Simulation summary

According to r²SCAN, Ba3(BO3)P (P63/mmc) has a conduction-band density of states effective mass of 1.76 m0, an electron effective mass in the lightest direction of 0.60 m0, an effective electron mass mn* in the direction of largest mass of 1.62 m0, an energy separation to the next conduction band at the CBM of 0.00 eV, a hole density-of-states effective mass of 4.06 m0 and an effective hole mass mh* along the direction of smallest mass of 0.30 m0.

According to DD-r²SCANH with spin-orbit coupling, BaSrTi2O6 (R3m) has a DD-r2SCANH minimum direct gap minus fundamental gap of 0.00 eV.

At the r²SCAN+rVV10 level, Sr3Cu4 (R-3m) shows a formation energy from the elements of 0.0 eV per atom.

According to r²SCAN, KIrSeS (#156) has a V/N of 22 Å³ per atom.

According to r²SCAN, PbSnS2 (Pmc21) has a formation energy from the elements of -0.6 eV per atom.

At the r²SCAN+rVV10 level, CaAl2Si2 (#164) shows a net magnetic moment μ of 0.0 μB per atom.

According to anisotropic Eliashberg theory in PBEsol, LaThB2N2 (#38) has a Tc (aniso. Eliashberg) of 0.0 K.

According to evGW0, LiCaH3 (#221) has a theoretical energy band gap of 3.5 eV.

At the r²SCAN level, NaHg2 (#191) shows a minimum plasma energy over polarizations of 5.89 eV, a solar-weighted absorptance of a planar surface of 32 %, a localized surface plasmon resonance quality factor −ε1/ε2 at 800 nm of 0.00, a reflectivity R(λ = 800 nm) of 65 %, a daylight transmittance at a film thickness of 10 nm of 29 % and a ΔR between polarizations at 800 nm of 46 points.

According to r²SCAN, Tl2(OH)Cl (#11) has a V/N of 22 Å³ per atom.

According to HSE06, HF (hydrogen fluoride) (#36) has a theoretical minimum vertical gap between the valence and conduction bands of 10.57 eV.

According to r²SCAN+rVV10, LuSbO3 (R-3) has a density of 6.64 g/cm3, a formation energy ΔEcp relative to the most competing phases of 130 meV atom⁻¹ and a cohesive energy of 5.80 eV per atom.

At the a constant relaxation time in r²SCAN level, chalcopyrite AgInS2 (I-42d) (temperature: 600, doping: 18) shows a S (CRTA, ne = 10¹⁸ cm⁻³, T = 600 K) of -339 μV/K and a thermoelectric power from the band structure alone at a hole density of 10¹⁸ cm⁻³ and 600 K of 664 μV/K.

At the r²SCAN+rVV10 level, CuBS2 (I-42d) shows a formation energy from the elements of -0.5 eV per atom.

According to r²SCAN+D4, ice XIc (water) has a density of 1.00 g/cm3 and a formation energy ΔEcp relative to the most competing phases of -347 meV atom⁻¹. As measured, H2O (ice, P63/mmc) has a density of 917 kg/m³ (273 K).

At the r²SCAN level, Na2ZnP2O7 (sodium zinc pyrophosphate) (#136) shows a V/N of 13 Å³ per atom. Experiment gives it a volume of 12.65 Å³/atom (diffraction).